Calculated properties

Crystal, Space group, Case, Theory, Atomic volume [Å3/atom], expt.
tetragonal scandium technetium silicide (Sc₂TcSi₂), P4/mbm, -, r2SCAN, 16.6, -
orthorhombic Co-Ga compound CoGa₂, Fddd, -, r2SCAN, 14.0, -
trigonal Al₃CN₃Si, P3m1, -, r2SCAN, 10.4, -
cubic AsCu₇S₆, P2₁3, -, r2SCAN, 16.5, -
body-centered cubic sulfur hexafluoride, -, -, rev-vdW-DF2, 14.4, SF6 (C2/m): volume = 12.64 Å³/atom (diffraction)
trigonal chromium titanium telluride (Cr₃TiTe₈), P3̄m1, -, r2SCAN+rVV10, 26.4, -
Ti2InN, P63/mmc, -, r2SCAN, 14.3, -
monoclinic HgIn₄SeTe₂, P2/m, -, r2SCAN+rVV10, 27.6, -
CaLaGaTiO6, Pc, -, r2SCAN+U, 11.5, -
trigonal barium indium oxide (Ba₉In₃O₂), P3̄m1, -, r2SCAN+rVV10, 36.4, -
orthorhombic tantalum osmium boride (TaOsB), Pmma, -, r2SCAN+rVV10, 12.2, -
cubic V-W compound V₁₅W, Pm3̄m, spin-restricted, r2SCAN, 13.4, -
monoclinic calcium manganese tantalum oxide (Ca₂MnTaO₆), P2₁/m, -, HSE06, 11.8, -
anti-ThCr2Si2-type BiCe₂O₂, I4/mmm, -, r2SCAN+rVV10, 21.5, volume = 22.35 Å³/atom (diffraction)
orthorhombic scandium tantalum nitride (Sc₄TaN₅), Immm, -, r2SCAN+rVV10, 11.0, -
orthorhombic strontium gold tin sulfide (SrAu₂SnS₄), I222, -, HSE06, 26.7, -
Cs2SiCl6, Fm-3m, -, r2SCAN+rVV10, 28.5, -
monoclinic CsGeKS₃, C2/m, -, r2SCAN+rVV10, 30.2, -
monoclinic cesium erbium telluride (Cs₃ErTe₃), C2/m, -, r2SCAN, 53.6, -
tetragonal potassium beryllium tin telluride (K₂BeSnTe₄), I4̄2m, -, r2SCAN+rVV10, 31.7, -
orthorhombic yttrium manganese silicide (YMn₄Si₂), Cmmm, -, r2SCAN, 15.6, -
rhombohedral rhodium indium tin selenide (Rh₃InSnSe₂), R3̄m, -, r2SCAN, 18.8, -
HfSnO4, P2/c, -, r2SCAN, 12.1, -
trigonal AlSe₃Si, P3̄1m, -, r2SCAN+rVV10, 22.8, -